{"compound": "Ge5SiN8", "space_group": "R-3m", "system": "+1% equibiaxial strain in (10-10)", "method": "DFT-PBEsol", "lattice constant c [Å]": 14.24, "density [g/cm³]": 6.086, "mean distance to the nearest neighbour [Å]": 1.917, "shortest distance from Ge to its first shell of neighbours [Å]": 1.889, "longest distance from Ge to its first shell of neighbours [Å]": 2.007, "strain normal to the (10-10) plane [%]": -0.448}
{"compound": "CaCdC2O6", "space_group": "R-3", "system": "+1% equibiaxial strain in (10-10)", "method": "DFT-PBEsol", "lattice constant c [Å]": 16.65, "density [g/cm³]": 3.785, "mean distance to the nearest neighbour [Å]": 1.501, "shortest distance from Ca to its first shell of neighbours [Å]": 2.347, "longest distance from Ca to its first shell of neighbours [Å]": 2.359, "strain normal to the (10-10) plane [%]": -0.976}
{"compound": "YSc5In2N8", "space_group": "R3m", "system": "under uniaxial strain of +3% in the [11-20] direction", "method": "DFT-r2SCAN", "lattice constant c [Å]": 62.82, "density [g/cm³]": 5.530, "mean distance to the nearest neighbour [Å]": 2.257, "shortest distance from Y to its first shell of neighbours [Å]": 2.343, "longest distance from Y to its first shell of neighbours [Å]": 2.394, "mean transverse strain [%]": -0.606}
{"compound": "FeCo4", "space_group": "I4/mmm", "system": "-1% uniaxial strain along [100]", "method": "DFT-PBEsol", "lattice constant c [Å]": 17.65, "density [g/cm³]": 9.226, "mean distance to the nearest neighbour [Å]": 2.422, "shortest distance from Co to its first shell of neighbours [Å]": 2.420, "longest distance from Co to its first shell of neighbours [Å]": 2.512, "mean transverse strain [%]": 0.269}
{"compound": "TaNb2Ru3", "space_group": "P4/mmm", "system": "-1.2% equibiaxial strain in (100)", "method": "DFT-PBE", "lattice constant c [Å]": 10.14, "density [g/cm³]": 11.71, "mean distance to the nearest neighbour [Å]": 2.717, "shortest distance from Ta to its first shell of neighbours [Å]": 2.689, "longest distance from Ta to its first shell of neighbours [Å]": 2.689, "strain normal to the (100) plane [%]": 1.336}
{"compound": "Li2Sr6SbAsO12", "space_group": "R-3", "system": "+0.8% equibiaxial strain in (11-20)", "method": "DFT-r2SCAN", "lattice constant c [Å]": 11.15, "density [g/cm³]": 5.112, "mean distance to the nearest neighbour [Å]": 2.097, "shortest distance from As to its first shell of neighbours [Å]": 1.872, "longest distance from As to its first shell of neighbours [Å]": 1.875, "strain normal to the (11-20) plane [%]": -0.498}
{"compound": "VTaC2", "space_group": "R-3m", "system": "+3% equibiaxial strain in (10-10)", "method": "DFT-PBE", "lattice constant c [Å]": 15.34, "density [g/cm³]": 9.981, "mean distance to the nearest neighbour [Å]": 2.155, "shortest distance from Ta to its first shell of neighbours [Å]": 2.208, "longest distance from Ta to its first shell of neighbours [Å]": 2.242, "strain normal to the (10-10) plane [%]": -1.644}
{"compound": "Cu2CdSnO4", "space_group": "P312", "system": "+1% equibiaxial strain in (10-10)", "method": "DFT-PBEsol", "lattice constant c [Å]": 11.70, "density [g/cm³]": 6.283, "mean distance to the nearest neighbour [Å]": 1.916, "shortest distance from O to its first shell of neighbours [Å]": 1.797, "longest distance from O to its first shell of neighbours [Å]": 1.864, "strain normal to the (10-10) plane [%]": -1.080}
{"compound": "In5P4Sb", "space_group": "I-4m2", "system": "-1% uniaxial strain along [100]", "method": "DFT-PBEsol", "lattice constant c [Å]": 30.14, "density [g/cm³]": 5.047, "mean distance to the nearest neighbour [Å]": 2.578, "shortest distance from Sb to its first shell of neighbours [Å]": 2.755, "longest distance from Sb to its first shell of neighbours [Å]": 2.757, "mean transverse strain [%]": 0.300}
{"compound": "KCuSeO6", "space_group": "P312", "system": "at 12 GPa", "method": "DFT-PBE", "remark": "doubtful", "lattice constant c [Å]": 5.372}
{"compound": "ScAlO3", "space_group": "R32", "system": "-0.75% equibiaxial strain in (10-10)", "method": "DFT-PBE", "lattice constant c [Å]": 13.57, "density [g/cm³]": 3.917, "mean distance to the nearest neighbour [Å]": 1.957, "shortest distance from Sc to its first shell of neighbours [Å]": 2.014, "longest distance from Sc to its first shell of neighbours [Å]": 2.224, "strain normal to the (10-10) plane [%]": 0.569, "measured": "unstrained ScAlO3 (perovskite, Pnma): density 4.28 g/cm³"}
{"compound": "Mn2Pt3Ni3", "space_group": "P4mm", "system": "under uniaxial strain of +2% in the [100] direction", "method": "DFT-PBEsol", "lattice constant c [Å]": 7.180, "density [g/cm³]": 14.11, "mean distance to the nearest neighbour [Å]": 2.519, "shortest distance from Mn to its first shell of neighbours [Å]": 2.458, "longest distance from Mn to its first shell of neighbours [Å]": 2.775, "mean transverse strain [%]": -0.735}
{"compound": "YLuAl2O6", "space_group": "P-3m1", "system": "+1% equibiaxial strain in (10-10)", "method": "DFT-r2SCAN", "lattice constant c [Å]": 11.55, "density [g/cm³]": 5.896, "mean distance to the nearest neighbour [Å]": 1.932, "shortest distance from Lu to its first shell of neighbours [Å]": 2.224, "longest distance from Lu to its first shell of neighbours [Å]": 2.235, "strain normal to the (10-10) plane [%]": -1.009}
{"compound": "Pb2SnSe2Te", "space_group": "I4mm", "system": "under uniaxial strain of -1.5% in the [100] direction", "method": "DFT-PBEsol", "lattice constant c [Å]": 18.54, "density [g/cm³]": 7.710, "mean distance to the nearest neighbour [Å]": 2.998, "shortest distance from Se to its first shell of neighbours [Å]": 2.951, "longest distance from Se to its first shell of neighbours [Å]": 3.183, "mean transverse strain [%]": 0.496}
{"compound": "CuPt-ordered InGaSb2", "system": "+2% equibiaxial strain in (11-20)", "method": "DFT-PBEsol", "lattice constant c [Å]": 22.38, "density [g/cm³]": 5.478, "mean distance to the nearest neighbour [Å]": 2.718, "shortest distance from Sb to its first shell of neighbours [Å]": 2.681, "longest distance from Sb to its first shell of neighbours [Å]": 2.858, "strain normal to the (11-20) plane [%]": -1.255}
{"compound": "GaAl2P3", "space_group": "I-4m2", "system": "-1% equibiaxial strain in (100)", "method": "DFT-PBEsol", "lattice constant c [Å]": 16.20, "density [g/cm³]": 2.986, "mean distance to the nearest neighbour [Å]": 2.349, "shortest distance from Al to its first shell of neighbours [Å]": 2.349, "longest distance from Al to its first shell of neighbours [Å]": 2.361, "strain normal to the (100) plane [%]": 0.650}
{"compound": "YMnBi2", "space_group": "I4/mmm", "system": "+3% equibiaxial strain in (100)", "method": "DFT-PBE", "lattice constant c [Å]": 21.82, "density [g/cm³]": 8.646, "mean distance to the nearest neighbour [Å]": 3.056, "shortest distance from Mn to its first shell of neighbours [Å]": 2.900, "longest distance from Mn to its first shell of neighbours [Å]": 3.650, "strain normal to the (100) plane [%]": -2.554}
{"compound": "SnGeSe2", "space_group": "R-3m", "system": "under uniaxial strain of +1.5% in the [1-100] direction", "method": "DFT-PBE", "lattice constant c [Å]": 20.26, "density [g/cm³]": 5.715, "mean distance to the nearest neighbour [Å]": 2.902, "shortest distance from Sn to its first shell of neighbours [Å]": 3.005, "longest distance from Sn to its first shell of neighbours [Å]": 3.015, "mean transverse strain [%]": -0.405}
{"compound": "Al3In", "space_group": "I4/mmm", "system": "-1% equibiaxial strain in (001)", "method": "DFT-PBEsol", "remark": "doubtful: the k-mesh, or the interpolation on it, may be too coarse", "lattice constant c [Å]": 8.435, "density [g/cm³]": 4.394, "mean distance to the nearest neighbour [Å]": 2.962, "shortest distance from Al to its first shell of neighbours [Å]": 2.962, "longest distance from Al to its first shell of neighbours [Å]": 2.972, "strain normal to the (001) plane [%]": 1.284}
{"compound": "Cd4HgSe5", "space_group": "I-4m2", "system": "+3% equibiaxial strain in (100)", "method": "DFT-r2SCAN", "lattice constant c [Å]": 31.55, "density [g/cm³]": 5.790, "mean distance to the nearest neighbour [Å]": 2.683, "shortest distance from Cd to its first shell of neighbours [Å]": 2.676, "longest distance from Cd to its first shell of neighbours [Å]": 2.700, "strain normal to the (100) plane [%]": -2.819}
{"compound": "CuSe", "space_group": "P4/nmm", "system": "under uniaxial strain of -0.75% in the [100] direction", "method": "PBE+D3(BJ)", "lattice constant c [Å]": 5.250, "density [g/cm³]": 6.587, "mean distance to the nearest neighbour [Å]": 2.425, "shortest distance from Se to its first shell of neighbours [Å]": 2.425, "longest distance from Se to its first shell of neighbours [Å]": 2.425, "mean transverse strain [%]": 0.248, "measured": "unstrained CuSe (P63/mmc): density 6 g/cm³"}
{"compound": "CdZnSi2O6", "space_group": "R3", "system": "under uniaxial strain of -3% in the [1-100] direction", "method": "DFT-PBEsol", "lattice constant c [Å]": 14.60, "density [g/cm³]": 5.674, "mean distance to the nearest neighbour [Å]": 1.825, "shortest distance from Zn to its first shell of neighbours [Å]": 1.950, "longest distance from Zn to its first shell of neighbours [Å]": 1.975, "mean transverse strain [%]": 0.971}
{"compound": "MnTe", "space_group": "P63/mmc", "system": "+0.5% equibiaxial strain in (11-20)", "method": "DFT-PBEsol", "remark": "doubtful", "lattice constant c [Å]": 6.271, "measured": "unstrained MnTe (P63/mmc): a = 4.138, c = 6.705 Å (polycrystal, 290 K, neutron powder diffraction)"}
{"compound": "Ba4ZrTiSn2O12", "space_group": "I4/mmm", "system": "+1% equibiaxial strain in (100)", "method": "DFT-PBEsol", "lattice constant c [Å]": 16.56, "density [g/cm³]": 6.599, "mean distance to the nearest neighbour [Å]": 2.209, "shortest distance from Ti to its first shell of neighbours [Å]": 2.000, "longest distance from Ti to its first shell of neighbours [Å]": 2.002, "strain normal to the (100) plane [%]": -0.626}